First-principles data

Calculations on B substituting for C (site 2 of 5) in SnC [R3m] (5% B) with PBE yield a lattice parameter along the a axis of 3.599 Å, a cell parameter along the c axis of 44.26 Å, an average of the 4 shortest interatomic distances from the doping site of 2.230 Å and a relative change in volume per atom of 0.680 %.
Calculations on substitutional Cl on the S site (ClS) in ordered MoS₀.₅Se₁.₅ [No. 156] (1-in-4 replacement) with r²SCAN+D3(BJ) yield a lattice parameter along the a axis of 3.280 Å, a cell parameter along the c axis of 12.84 Å, an average of the 3 shortest interatomic distances from the doping site of 2.528 Å and a relative change in volume per atom of 0.668 %.
With PBEsol, we obtain for Zn substituting for Pd (next to 2 Ag, 4 Au and 6 Pd) in Pd2AuAg [P2/m] (1 in 16) a lattice parameter along the a axis of 4.833 Å, a unit-cell edge length b of 2.805 Å, a cell parameter along the c axis of 4.869 Å, an average of the 12 shortest interatomic distances from the doping site of 2.787 Å and a relative change in volume per atom of -0.207 %.
Calculations on ordered Hf₀.₅Zr₀.₅C [No. 166] with PBE yield a lattice parameter along the a axis of 3.309 Å and a cell parameter along the c axis of 16.21 Å.
With LDA, we obtain for substitutional Hg on the In site (HgIn) in zinc blende InP (1-in-16 replacement) a lattice parameter along the a axis of 5.828 Å, an average of the 4 shortest interatomic distances from the doping site of 2.510 Å and a relative change in volume per atom of -0.257 %.
With r²SCAN, we obtain for a freestanding sheet of BiSb₃Se₄Te₂ a lattice parameter along the a axis of 4.140 Å, a unit-cell edge length b of 7.241 Å and a distance between the outermost atomic planes of 7.292 Å.
Calculations on AuSn₂Sb₂ [No. 41] with PBEsol yield a lattice parameter along the a axis of 6.567 Å, a unit-cell edge length b of 12.06 Å, a cell parameter along the c axis of 6.408 Å, a mass per unit volume of 8.869 g/cc, a mean nearest-neighbour (NN) spacing of 2.878 Å and a shortest nearest-neighbor distance of 2.874 Å.
Calculations on substitutional Si on the Sb site (SiSb) (next to 4 Al) in GaAl₂Sb₃ [No. 119] (1-in-15 replacement) with r²SCAN yield a lattice parameter along the a axis of 4.348 Å, a cell parameter along the c axis of 18.31 Å, an average of the 4 shortest interatomic distances from the doping site of 2.454 Å and a relative change in volume per atom of -1.709 %.
Calculations on Fe3NiB4 [Pm] with PBEsol yield a lattice parameter along the a axis of 3.952 Å, a unit-cell edge length b of 2.947 Å, a cell parameter along the c axis of 5.295 Å and a β (conventional cell) of 90.68 deg.
With PBEsol, we obtain for MgCdSTe [No. 160] a lattice parameter along the a axis of 4.308 Å and a cell parameter along the c axis of 21.16 Å.
When V2O3 (R-3c) is measured, a = 4.933, c = 13.94 Å (α-Al2O3 type). Calculations on karelianite (V₂O₃) with PBE yield a lattice parameter along the a axis of 4.909 Å and a cell parameter along the c axis of 14.16 Å.
With r²SCAN, we obtain for substitutional Se on the S site (SeS) (5-fold site) in Ba₂CuHgS₄ [No. 123] (1-in-16 replacement) a lattice parameter along the a axis of 4.594 Å, a cell parameter along the c axis of 11.18 Å, a d_avg (doped site to nearest atom) of 2.431 Å and a relative change in volume per atom of 0.693 %.
Calculations on ordered In₀.₂₅Ga₀.₇₅Se [No. 156] with PBE+D3(BJ) yield a lattice parameter along the a axis of 3.836 Å and a cell parameter along the c axis of 16.10 Å.
With PBE, we obtain for ordered Mg₀.₈₇₅Zn₀.₁₂₅O [No. 10] a lattice parameter along the a axis of 5.214 Å, a unit-cell edge length b of 3.013 Å and a cell parameter along the c axis of 9.986 Å.
Calculations on substitutional C on the N site (CN) (site 3 of 5) in Ga₄Al₄N₅P₃ [No. 6] (10% C doping) with PBE yield a lattice parameter along the a axis of 4.878 Å, a unit-cell edge length b of 3.365 Å, a cell parameter along the c axis of 14.02 Å, an average of the 4 shortest interatomic distances from the doping site of 1.991 Å and a relative change in volume per atom of 0.094 %.
With PBEsol, we obtain for a freestanding sheet of AsI₃ a lattice parameter along the a axis of 7.092 Å and a distance between the outermost atomic planes of 3.325 Å.
With PBE, we obtain for In5AsSb4 [R3m] a lattice parameter along the a axis of 4.632 Å and a cell parameter along the c axis of 56.70 Å.
Experiment gives Al2Cu (I4/mcm) a = 6.04, c = 4.86 Å (Fe2B type). Calculations on khatyrkite (Al₂Cu) with r²SCAN yield a lattice parameter along the a axis of 5.987 Å and a cell parameter along the c axis of 4.815 Å.
Calculations on Pb substituting for Ga in Ga4AsN3 [P-43m] (1 in 16) with PBEsol yield a lattice parameter along the a axis of 4.842 Å, an average of the 4 shortest interatomic distances from the doping site of 2.340 Å and a relative change in volume per atom of 2.702 %.
With PBEsol, we obtain for tetragonal HfO₂ (at a (001) biaxial strain of +3%) a lattice parameter along the a axis of 3.659 Å and a cell parameter along the c axis of 5.091 Å.
With PBEsol, we obtain for substitutional I on the Se site (ISe) in ordered MnS₀.₅Se₀.₅ [No. 166] (1-in-7 replacement) a lattice parameter along the a axis of 3.655 Å, a cell parameter along the c axis of 17.83 Å, an average of the 6 shortest interatomic distances from the doping site of 2.924 Å and a relative change in volume per atom of 0.647 %.
With PBEsol, we obtain for a sheet of W2MoS6 a lattice parameter along the a axis of 3.144 Å, a unit-cell edge length b of 16.34 Å and a distance between the outermost atomic planes of 3.131 Å.
When PtSn4 (Ccce) is measured, a = 6.404, b = 11.309, c = 6.365 Å (single crystal, 100 K, single-crystal X-ray diffraction, on the paper's own axes). With PBEsol, we obtain for PtSn₄ [No. 68] a lattice parameter along the a axis of 6.426 Å, a unit-cell edge length b of 11.36 Å, a cell parameter along the c axis of 6.421 Å, a mass per unit volume of 9.492 g/cc, a mean nearest-neighbour (NN) spacing of 2.787 Å and a shortest nearest-neighbor distance of 2.787 Å.
With PBE, we obtain for substitutional O on the N site (ON) (next to 3 Ge and 1 Zn) in ZnGeN₂ [No. 160] (1-in-14 replacement) a lattice parameter along the a axis of 3.259 Å, a cell parameter along the c axis of 15.92 Å, an average of the 4 shortest interatomic distances from the doping site of 2.120 Å and a relative change in volume per atom of 1.878 %.
Calculations on substitutional Fe on the Pt site (FePt) in Ir₂PtCu₂Al₃ [No. 35] (1-in-4 replacement) with PBE yield a lattice parameter along the a axis of 5.391 Å, a unit-cell edge length b of 7.598 Å, a cell parameter along the c axis of 5.413 Å, an average of the 12 shortest interatomic distances from the doping site of 2.677 Å and a relative change in volume per atom of -0.377 %.
With r²SCAN, we obtain for substitutional Sb on the Ge site (SbGe) (site 2 of 2) in HfZrGe₂O₈ [No. 5] (1-in-4 replacement) a lattice parameter along the a axis of 7.043 Å, a unit-cell edge length b of 10.54 Å, a cell parameter along the c axis of 4.974 Å, an average of the 4 shortest interatomic distances from the doping site of 1.999 Å and a relative change in volume per atom of 3.797 %.
Calculations on ordered Ga₀.₇₅Al₀.₂₅As [No. 23] (at a (100) biaxial strain of +0.5%) with PBEsol (remark: doubtful) yield a lattice parameter along the a axis of 5.662 Å.
With PBE, we obtain for substitutional Sb on the As site (SbAs) (next to 2 Al and 2 Ga) in Ga₂AlAs₃ [No. 3] (1-in-12 replacement) a lattice parameter along the a axis of 5.803 Å, a unit-cell edge length b of 5.800 Å, a cell parameter along the c axis of 9.149 Å, an average of the 4 shortest interatomic distances from the doping site of 2.625 Å and a relative change in volume per atom of 2.033 %.
With PBE, we obtain for MgAg2Al [Fm-3m] a lattice parameter along the a axis of 6.519 Å.
Calculations on W₆RhPt [No. 123] with PBEsol yield a lattice parameter along the a axis of 3.942 Å and a cell parameter along the c axis of 7.880 Å.
With PBE, we obtain for PdNi₃Si₄ [No. 11] a lattice parameter along the a axis of 7.804 Å, a unit-cell edge length b of 3.401 Å and a cell parameter along the c axis of 7.845 Å.
Calculations on substitutional C on the N site (CN) (site 1 of 2) in beta-Si₃N₄ (12.5% C doping) with PBEsol yield a lattice parameter along the a axis of 7.763 Å, a cell parameter along the c axis of 2.884 Å, an average of the 3 shortest interatomic distances from the doping site of 1.837 Å and a relative change in volume per atom of 2.642 %.